{"compound": "Na₂ScBiSe₂S₂", "space_group": "P2/m, No. 10", "system": "under biaxial strain of +1.5% in the (001) plane, other dimensions fixed", "method": "HSE06", "calculated energy gap [eV]": 2.37}
{"compound": "Zr2CoPtCu2In2", "space_group": "P-4m2", "system": "on the lattice of Zr2CoPtCu2Al2", "method": "LDA", "calculated energy gap [eV]": 0.00}
{"compound": "C6H4F8N2O6", "space_group": "P-1", "system": "-0.8% biaxial strain in the (100) plane", "method": "rVV10", "calculated energy gap [eV]": 4.24}
{"compound": "AuCrS₂", "space_group": "P2/c, No. 13", "method": "HSE06", "remark": "not the ground state", "calculated energy gap [eV]": 1.38}
{"compound": "Sc4TiSe3", "space_group": "Cmmm", "method": "MVS", "remark": "not the ground state", "calculated energy gap [eV]": 0.00}
{"compound": "V₂CoGa", "space_group": "Immm, No. 71", "system": "[001], [010] shear strain component = +3.38%", "method": "LAK", "calculated energy gap [eV]": 0.00}
{"compound": "GaIn5As3Sb3", "space_group": "Pmm2", "system": "+2.4% uniaxial strain along [100]", "method": "HSE06", "calculated energy gap [eV]": 0.23}
{"compound": "paraelectric lithium tantalate", "method": "LAK", "calculated energy gap [eV]": 4.02, "measured": "LiTaO3 (R3c): band gap 4.8 eV (powder, UV-vis diffuse reflectance)"}
{"compound": "Ag₂HfSeO₆", "space_group": "R3, No. 146", "method": "r²SCANh", "calculated energy gap [eV]": 1.66}
{"compound": "indium sulphide", "space_group": "Cc, No. 9", "method": "PBEsol+D3", "calculated energy gap [eV]": 1.71, "measured": "In2S3 (I41/amd): band gap 2.1 eV"}
{"compound": "CdMg₅Te₆", "space_group": "P3m1, No. 156", "method": "mBEEF", "calculated energy gap [eV]": 2.29}
{"compound": "FeMnPtAu₅", "space_group": "Pmm2, No. 25", "method": "HSE06", "calculated energy gap [eV]": 0.00}
{"compound": "HfTiCr₄", "space_group": "Pmma, No. 51", "method": "vdW-DF-cx", "calculated energy gap [eV]": 0.00}
{"compound": "Na4CdAs2", "space_group": "R-3m", "method": "WC", "calculated energy gap [eV]": 0.37}
{"compound": "Ba₂HgAs₂", "space_group": "Cmc2₁, No. 36", "method": "GLLB-SC", "calculated energy gap [eV]": 0.56}
{"compound": "MgSc₃Au₂", "space_group": "P4/mmm, No. 123", "method": "LDA", "calculated energy gap [eV]": 0.00}
{"compound": "KNaBeGeCl₆", "space_group": "R3, No. 146", "method": "PBEsol", "calculated energy gap [eV]": 3.95}
{"compound": "CsMoSeO6", "space_group": "P312", "method": "HSE06", "calculated energy gap [eV]": 0.00}
{"compound": "SbNO", "space_group": "I2₁2₁2₁, No. 24", "system": "under uniaxial strain of -4.5% in the [001] direction, other dimensions fixed", "method": "HSE06", "calculated energy gap [eV]": 2.60}
{"compound": "Zr₃Te", "space_group": "I4̄, No. 82", "method": "HISS", "calculated energy gap [eV]": 0.00}
{"compound": "Na₄ZnAs₂", "space_group": "R3̄m, No. 166", "method": "HSE12", "calculated energy gap [eV]": 1.41}
{"compound": "Sn₄Zn₄S₇Se", "space_group": "P3m1, No. 156", "method": "HSE06", "calculated energy gap [eV]": 0.00}
{"compound": "Cu₂VCl₆", "space_group": "R3, No. 146", "method": "r²SCAN+D3(BJ)", "calculated energy gap [eV]": 0.00}
{"compound": "Mg2HgCdTe4", "space_group": "P3m1", "method": "M08-SO", "calculated energy gap [eV]": 2.75}